Calculated properties

VTaO4 (#113) (with the lattice vectors of TaNbO4) was studied in DFT-PBEsol (remark: doubtful), where its largest spin moment on one atom equals 1.725 μB.
wurtzite GaN (#186) was studied in GFN1-xTB (tight binding), where its volume equals 13 Å³ per atom. In experiments on GaN (P63mc), the volume is 11.52 Å³/atom (diffraction).